Computed values

## Cd4HgS2Te3 in Cm
MACE-MPA-0 (machine-learned potential) results
remark: without LO-TO splitting
highest-frequency Γ mode without LO–TO splitting: 253 cm^-1

## orthorhombic tridymite (silicon(IV) oxide) in C222_1, biaxially strained by +2% in the (001) plane
DFT (PBEsol) results
volume per atom: 16.0 A^3/atom
experiment: unstrained SiO2 (C2221): volume = 15.08 Å³/atom (diffraction)

## 3C-carborundum, +1.5% axial strain along [110] at fixed cross-section
DFT (r2SCAN) results
calculated energy band gap: 1.63 eV
experiment: unstrained SiC (F-43m): band gap = 2.3 eV

## In3Ga2P5 in I-4m2, -1.2% uniaxial strain along [100]
DFT (LDA) results
hole effective mass mh* harmonically averaged over directions: 0.167 m_0
E_strain: 1.113 meV atom⁻¹
uniaxial stress σ (positive in tension): -1.311 GPa

## FeI2 in P-3m1
LDA (VWN) results
magnetization M: 0.00 μB/atom

## ditantalum pentoxide in Pmmn
DFT (PBE) results
ΔHf: -2.84 eV atom⁻¹
experiment: Ta2O5 (phase not stated): formation enthalpy = -486 kcal/mol (298 K)

## B3Ga3Y in R3m
DFT (r2SCAN) results
remark: doubtful: it includes the strain energy of another functional's geometry
ΔHf: 0.15 eV atom⁻¹

## Co4GeSi3 in R3
DFT (PBEsol) results
volume per atom: 11.0 A^3/atom

## Ag3Ni2Sr in P6/mmm
MACE-MPA-0 (machine-learned potential) results
remark: without LO-TO splitting
highest-frequency Γ mode without LO–TO splitting: 191 cm^-1

## AsCdClMn in P-6m2
PBE+D3(BJ) results
magnetization M: 1.25 μB/atom

## CoFe3 in P4/mmm, biaxially strained by +0.75% in the (001) plane
MACE-MPA-0 (machine-learned potential) results
E_strain: 1.275 meV atom⁻¹
average in-plane normal stress (+ tensile, − compressive): 2.322 GPa

## AsFeSY in P4/nmm, AFM stacking of FM (100) layers
SCAN results
calculated energy band gap: 0.00 eV